When LaSc3O6 (space group No. 148) is calculated with HSE06, the optical absorption threshold at 10 per micron is 6.106 eV, the R at 589 nm is 10.09 %, the real part of the complex refractive index at 589 nm is 1.931, the optical constant k at λ = 589 nm is 0.000, the real part of the complex refractive index at 193 nm is 2.624 and the optical constant k at λ = 193 nm is 0.336.

When W2Mo2CrC5 (space group No. 38) (-1.5% isotropic strain within the (001) plane) is calculated with LDA, the calculated band gap is 0.0 eV.

We ran PBEsol on Mg2HgZnS4 (space group R3m) and found that its hole effective mass mh* harmonically averaged over directions is 0.410 mₑ, its modulus of rigidity (Hill average) is 19.42 GPa, its polycrystalline Young's modulus (Hill) is 52.78 GPa, its C11 is 92.57 GPa and its C12 is 46.71 GPa.

In experiments on unstrained Cr3Si (Pm-3n), the volume is 11.81 Å³/atom (diffraction). When A15 Cr3Si (+2% isotropic strain within the (001) plane) is calculated with PBEsol, the volume per atom is 12 Å³ per atom.

When InGa2Al3As6 (space group No. 156) (ε_[11-20] = +1.6%, uniaxial) is calculated with HSE06, the calculated direct band gap is 1.264 eV, the hole effective mass mh* harmonically averaged over directions is 0.270 mₑ, the strain energy Es is 1.355 meV/atom and the uniaxial stress (+ tensile, − compressive) is 1.528 GPa.

When Fe2CoPd (space group No. 187) (in the Fe2CoNi lattice) is calculated with r2SCAN, the average DOS within approximately ±0.2 eV of the Fermi level is 0.780 states/eV per atom, the ⟨vF⟩ is 3.274 10⁵ m/s, the spin polarization near the Fermi level is -68.20 % and the largest atomic spin magnetic moment is 2.732 μ_B.

When CoFe3Ni4 (space group No. 123) (applied [100]–[001] shear of +4.5%) is calculated with AM05, the average DOS within approximately ±0.2 eV of the Fermi level is 0.776 states/eV per atom, the spin polarization near the Fermi level is -46.00 % and the largest atomic spin magnetic moment is 2.480 μ_B.

When Pd7Cd (space group No. 225) (+2.4% isotropic strain within the (110) plane) is calculated with r2SCAN, the density is 11.29 g cm⁻³, the average nearest-neighbor distance is 2.731 Å, the minimum first-shell distance around Cd is 2.731 Å, the longest Cd bond length in the first coordination shell is 2.857 Å and the out-of-plane strain normal to (110) is -2.115 %.

When CaAuAg3 (space group I4mm) is calculated with MACE-MPA-0 (machine-learned potential), the lowest q = 0 optical phonon frequency ν_opt (minus sign if imaginary) is 61.78 1/cm.

When Ba4AlInSn2Bi2 (space group No. 6) is calculated with r2SCAN, the average DOS within approximately ±0.2 eV of the Fermi level is 0.106 states/eV per atom.

We ran MACE-MPA-0+D3(BJ) (machine-learned potential) on AlO (space group No. 92) (in the GaO lattice) and found that its modulus of rigidity (Hill average) is 38.83 GPa, its polycrystalline Young's modulus (Hill) is 100.6 GPa, its C11 is 102.0 GPa, its C12 is 67.14 GPa, its C13 is 62.94 GPa and its C33 is 161.6 GPa.

We ran rSCAN on MgVO3 (space group No. 63) (-3% isotropic strain within the (010) plane) and found that its magnetic moment is 0.2 μB/atom.